First-principles data

1. Y3SiN [Cmcm]: r2SCAN meta-GGA net magnetization 0.0 μB per atom
2. ordered In1.75Ga0.25O3 [C2/c]: HSE06 hybrid DFT net magnetization 0.0 μB per atom
3. double perovskite Ca2FeMoO6: r2SCAN meta-GGA net magnetization 0.4 μB per atom; vs expt.: saturation moment per atom 0.37 μB (monoclinic double perovskite, ceramic, SQUID magnetometry)
4. In2AlN3 [Cmc21]: r2SCANh net magnetization 0.0 μB per atom
5. Cd2ZnSe2S [Cmc21]: r2SCAN meta-GGA net magnetization 0.0 μB per atom
6. tetragonal SrMoO4: r2SCAN meta-GGA net magnetization 0.0 μB per atom
7. MnPd4 [I4/m]: r2SCAN meta-GGA net magnetization 0.0 μB per atom
8. ThMn2Si2 [I4/mmm]: r2SCAN meta-GGA net magnetization 0.0 μB per atom
9. TbFe6Sn6 [Cmcm]: r2SCAN meta-GGA (remark: 4f moments left out; the magnetic order is undecided) net magnetization 0.0 μB per atom
10. Sr5Sn3 [I4/mcm]: DFT (PBEsol) net magnetization 0.0 μB per atom
11. Cu2HgSiTe3Se [Cm]: r2SCAN meta-GGA net magnetization 0.0 μB per atom
12. La2ZnNiO6 [R-3]: r2SCAN+U net magnetization 0.0 μB per atom